Calculated properties

TaNb<sub>2</sub>WSe<sub>8</sub> (Imm2), neutral W-on-Nb antisite (WNb), 24-atom cell | GAM (remark: doubtful: the cell's symmetry or starting geometry may have kept it from a lower structure) | DOS within ~0.4 eV of E<sub>F</sub>: 0.540 states/eV per atom
Sr<sub>2</sub>Pt<sub>4</sub>NiGe<sub>3</sub> (P-4m2), Pt-site Ga (GaPt) (site 2 of 3), 25% Ga | DFT (PBEsol) | DOS within ~0.4 eV of E<sub>F</sub>: 0.668 states/eV per atom
BaIr<sub>2</sub>Sn<sub>2</sub> (Cmme), Ir-site Ni (NiIr) (4-fold site), 1 in 12 | HSE06 hybrid DFT | DOS within ~0.4 eV of E<sub>F</sub>: 0.454 states/eV per atom
In<sub>3</sub>GaN<sub>2</sub>As<sub>2</sub> (Cmm2) | r2SCAN meta-GGA | DOS within ~0.4 eV of E<sub>F</sub>: 0.125 states/eV per atom
Ti4Nb3 (P21/m), neutral Ti-on-Nb antisite (site 2 of 3), 28-atom cell | r2SCAN meta-GGA | DOS within ~0.4 eV of E<sub>F</sub>: 1.466 states/eV per atom
Y<sub>8</sub>PSe<sub>4</sub>S<sub>3</sub> (R-3m), neutral P-on-Se antisite (PSe) (site 1 of 2), 32-atom cell | HSEsol | DOS within ~0.4 eV of E<sub>F</sub>: 0.329 states/eV per atom
cubic perovskite BaFeO<sub>3</sub> | r2SCAN meta-GGA | DOS within ~0.4 eV of E<sub>F</sub>: 0.160 states/eV per atom | largest local magnetic moment (spin contribution): 3.405 Bohr magnetons
TaPt<sub>3</sub>S<sub>4</sub>Se<sub>4</sub> (P3m1), neutral Se vacancy (VSe) (site 4 of 4), 36-atom cell | r2SCAN+SOC | DOS within ~0.4 eV of E<sub>F</sub>: 0.293 states/eV per atom
Sc5Si3 (P63/mcm), Zr substituting for Sc (15-fold site), 1 in 20 | vdW-DF-C09 | DOS within ~0.4 eV of E<sub>F</sub>: 0.681 states/eV per atom
Mg<sub>2</sub>RuGa<sub>3</sub> (R-3m), Ga-site Zn (ZnGa), 1 in 12 | DFT (PBEsol) | DOS within ~0.4 eV of E<sub>F</sub>: 0.392 states/eV per atom
MgSnIn4Se8 (R3m), neutral Sn-on-Se antisite (next to 3 In and 1 Mg), 28-atom cell | HSE12s | DOS within ~0.4 eV of E<sub>F</sub>: 0.231 states/eV per atom
SrLa<sub>3</sub>Ti<sub>4</sub>O<sub>12</sub> (Pmm2), neutral La vacancy (VLa) (site 1 of 3), 40-atom cell | r2SCAN meta-GGA | DOS within ~0.4 eV of E<sub>F</sub>: 0.278 states/eV per atom
Ba2HfNbO6 (Fm-3m) | DFT (PBEsol) | DOS within ~0.4 eV of E<sub>F</sub>: 0.227 states/eV per atom | Hill-averaged shear modulus G<sub>H</sub>: 97.36 GPa | E<sub>VRH</sub>: 247.5 GPa | stiffness matrix element C11: 352.5 GPa | stiffness matrix element C12: 94.23 GPa | stiffness matrix element C44: 80.48 GPa
HfOsP (P31m), neutral Os vacancy (VOs), 27-atom cell | DFT-LDA | DOS within ~0.4 eV of E<sub>F</sub>: 0.431 states/eV per atom
Ba<sub>2</sub>TiRuO<sub>6</sub> (Cmmm), Ba-site La (LaBa), 1 in 6 | r2SCAN+D3(BJ) | DOS within ~0.4 eV of E<sub>F</sub>: 0.193 states/eV per atom | spin polarisation near the Fermi level: -83.21 % | total spin magnetic moment of the cell: 5 Bohr magnetons | largest local magnetic moment (spin contribution): 1.087 Bohr magnetons
diiron boride (I4/mcm) | r2SCAN meta-GGA | DOS within ~0.4 eV of E<sub>F</sub>: 0.490 states/eV per atom | spin polarisation near the Fermi level: -33.71 % | largest local magnetic moment (spin contribution): 2.317 Bohr magnetons; vs experimental value: ordered moment = 1.9 μB (tetragonal CuAl2-type, for Fe)